Calculated properties

r2SCAN meta-GGA gives Ag2BaSiS4 (I-42m) an atomic volume of 23.1 Å3/atom.

r2SCAN meta-GGA predicts that HfGeSe (P4/nmm) has an atomic volume of 18.8 Å3/atom. When it is measured, the volume is 18.61 Å³/atom (diffraction).